DFT results

We ran SevenNet-0 (machine-learned potential) on ZrSi2C3 (P63mc) and found that its V/N is 12.3 Å³ per atom.
When Ti$_{4}$NiP (P4/mcc) is calculated with DFT-PBEsol, the N(E) within ~0.4 eV of E$_{F}$ is 1.024 states/eV per atom.
We ran PET-MAD-S 1.6 (machine-learned potential) on MgHg5S3Se3 (P3m1) and found that its isotropic shear modulus μ (Hill approximation) is 13.99 GPa, its E$_{Hill}$ is 38.42 GPa, its elastic constant C$_{11}$ is 69.84 GPa, its elastic constant C$_{12}$ is 44.20 GPa, its elastic constant C$_{13}$ is 36.24 GPa and its elastic constant C$_{33}$ is 79.55 GPa.
When cubic barium titanium oxide is calculated with RPBE (remark: doubtful: it includes the strain energy of another functional's geometry), the energy relative to the Amm2 phase is 15.09 meV/atom.
We ran rigid-ion Morse (force field) on BaSrZr$_{2}$O$_{6}$ (Amm2) (+2.25% shear strain between [100] and [010]) (remark: doubtful) and found that its E$_{strained}$ − E$_{unstrained}$ is 1.744 meV/atom and its tangential stress is 1.703 GPa.
When Ta$_{2}$WMoAl$_{12}$ (Pmmm) (+1.5% shear strain between [001] and [010]) is calculated with DFT-PBEsol (remark: doubtful), the N(E) within ~0.4 eV of E$_{F}$ is 0.373 states/eV per atom.
As measured, LiCrS2 (P-3m1) has a volume of 15.57 Å³/atom (diffraction). When LiCrS$_{2}$ (C2/m) is calculated with DFT-PBEsol, the V/N is 14.9 Å³ per atom.
We ran DFT-PBEsol on NbWV$_{2}$O$_{8}$ (Cmm2) and found that its largest V–ligand distance in the first coordination shell is 2.116 Å.
When B2 RuGa (Pm-3m) is calculated with DFT-PBEsol, the N(E) within ~0.2 eV of E$_{F}$ is 0.918 states/eV per atom and the mean magnitude of the group velocity on the Fermi surface is 4.732 10⁵ m/s.
We ran MACE-MPA-0 (machine-learned potential) on HfNbC$_{2}$ (Imma) and found that its isotropic shear modulus μ (Hill approximation) is 195.2 GPa, its E$_{Hill}$ is 482.1 GPa, its highest zone-center phonon frequency of the computed cell is 717.6 cm-1 and its energy per atom referenced to the R$\bar{3}$m atomic arrangement is 6.863 meV/atom.
We ran DFT (LDA) on TaHfCN (P3m1) and found that its V/N is 11.3 Å³ per atom.
We ran DFT-PBEsol on CoNi$_{2}$Cu (P2/m) (-0.8% uniaxial strain along [010]) and found that its V/N is 10.6 Å³ per atom.
When B2 iron monoaluminide (+1.6% biaxial strain in the (001) plane) is calculated with EAM (force field), the E$_{strained}$ − E$_{unstrained}$ is 1.682 meV/atom and the average in-plane stress (tensile positive) is 1.185 GPa.
When LaAgO$_{2}$ (R$\bar{3}$m) (+2% uniaxial strain along [0001]) is calculated with PET-OMAD-S (machine-learned potential), the lowest Γ-point phonon frequency excluding acoustic modes (imaginary reported as negative) is 72.41 cm-1.
When PtNi$_{3}$Si$_{4}$ (Pm) (-1.6% biaxial strain in the (001) plane) is calculated with PW91, the N(E) within ~0.4 eV of E$_{F}$ is 0.289 states/eV per atom.
When AuGaSe2 (P-6m2) is calculated with DFT (LDA), the N(E) within ~0.4 eV of E$_{F}$ is 0.583 states/eV per atom.